Computed values

crystal & symmetry & case & measured & method & result \\
\hline
hexagonal Mn3N & P6_322 & (11-22) face & - & r2SCAN meta-GGA & surface energy γ 1.6 J/m² \\
tetragonal AlPt5Ta & P4/mmm & - & - & r2SCAN meta-GGA & volumetric mass density 17.76 g/cm3; E_hull (compound itself excluded from the hull) 2 meV atom⁻¹; cohesive energy per atom 6.51 eV atom⁻¹; density of states at the Fermi level 0.20 per eV per atom \\
SnS2 & Fd-3m & (111) surface & - & r2SCAN+rVV10 & surface energy γ 0.5 J/m² \\
hexagonal WZr2HfC4 & P6_3/mmc & - & - & r2SCAN meta-GGA & E_hull (compound itself excluded from the hull) 17 meV atom⁻¹; density of states at the Fermi level 0.06 per eV per atom \\
Na2PbSn(SO4)3 & P213 & - & - & r2SCAN meta-GGA & V/N 14 A^3/atom \\
trigonal Mg10GeTe12 & P3 & - & - & HSE06 hybrid DFT & calculated energy band gap 1.6 eV \\
trigonal Ga3Sr3Ge2SbO14 & P321 & - & - & r2SCAN meta-GGA & volumetric mass density 5.11 g/cm3; E_hull (compound itself excluded from the hull) -38 meV atom⁻¹; cohesive energy per atom 5.13 eV atom⁻¹ \\
trigonal Ir20Ca9Ba & P-3m1 & - & - & r2SCAN meta-GGA & ΔHf -0.5 eV atom⁻¹ \\
Ti3Ta2WO14 & P21/m & - & - & HSE06 hybrid DFT & calculated energy band gap 2.5 eV \\
orthorhombic GaZn2CuTe4 & Pmn2_1 & (0 1 0) face & - & r2SCAN meta-GGA & surface energy γ 0.3 J/m² \\
hexagonal Sn3RuBa2 & P-62m & - & - & r2SCAN meta-GGA & calculated energy band gap 0.0 eV \\
monoclinic Ru4TeSe7 & Pm & - & - & r2SCAN+rVV10 & V/N 19 A^3/atom \\
LuIn3O6 & I212121 & start: r²SCAN & - & GW (G₀W₀@r2SCAN) & calculated energy band gap 3.5 eV \\
tetragonal BiO2 (dibismuth tetroxide) & P4/m & - & BiO2 (P21/m): volume = 23.80 Å³/atom (298 K, diffraction) & r2SCAN+rVV10 & V/N 19 A^3/atom \\
rhombohedral Zr6Tl2N5 & R-3m & - & - & r2SCAN meta-GGA & volumetric mass density 8.88 g/cm3; cohesive energy per atom 6.23 eV atom⁻¹; density of states at the Fermi level 0.47 per eV per atom \\
cubic Ni13Co16 & I-43m & - & - & r2SCAN meta-GGA & site magnetic moment (max.) 2.02 μ_B; magnetisation μ0M 1.44 T; unsigned degree of spin polarisation at EF 69 %; ferromagnetic stabilization energy relative to the lowest competing magnetic order 81 meV per magnetic atom \\